Calculated properties

In_Cr in cubic Rb₂KCrF₆ [#225] (1 in 4) was studied in DFT (PBE), where its length of lattice vector a equals 9.062 Å, its average of the 6 shortest interatomic distances from the doping site equals 2.087 Å and its relative variation of the volume per atom equals 3.166 %.
Within PBE+D3(BJ), rhombohedral TaSeTe [#160] is found to have a calculated band gap of 0.00 eV.
Within DFT (PBEsol), C substituting for N (site 5 of 6) in GaAl5N6 [P3m1] (1 in 24) is found to have a substitution energy E_sub of 4.00 eV.
Within DFT (PBEsol), Ti_Ta in rhombohedral Ta₂V₃Mn [#166] (12.5% Ti) is found to have a density of states within about 0.4 eV of the Fermi energy of 0.618 states/eV per atom.
Within LAK, TaV2Co6Ni3 [R-3m] (remark: doubtful) is found to have a calculated band gap of 0.00 eV.
Within WC, neutral V_B in hexagonal MnB₂ [#191] (24-atom cell) is found to have a density of states within about 0.4 eV of the Fermi energy of 0.332 states/eV per atom, a total spin moment ms of the cell of 0.000 μ_B and a largest atomic spin magnetic moment of 2.002 μ_B.
As measured, CoFe0.5Al0.5 (Pm-3m) has an ordered moment of 2.68 μB (film, 10 nm, for Fe, 300 K, XMCD sum rules). tetragonal Co₂FeAl [#123] was studied in rVV10, where its mean magnitude of the group velocity on the Fermi surface equals 4.671 10⁵ m/s and its largest atomic spin magnetic moment equals 2.782 μ_B.
the tetragonal YSc₄N₅ (110) surface [#139] (4.6 Å film) was studied in PW91, where its calculated min. direct gap equals 0.275 eV.
Within DFT (PBEsol), trigonal TiWCN [#156] is found to have a magnetic moment of 0.11 μ_B/atom.
Within DFT (PBEsol), an isolated sheet of rhombohedral ordered In₀.₅Ga₀.₅S [#160] (1 layer) (remark: doubtful) is found to have an E_vac − E_CBM of 4.62 eV.
Within PET-MAD-S 1.6+D3(BJ) (machine-learned potential), monoclinic W₂MoSi₃Ge₃ [#5] is found to have an E_f of -0.14 eV per atom.
Within optB88-vdW, an isolated sheet of rhombohedral GeGaSbTe₄ [#160] (1 layer) (remark: doubtful) is found to have an E_vac − E_VBM of 5.17 eV.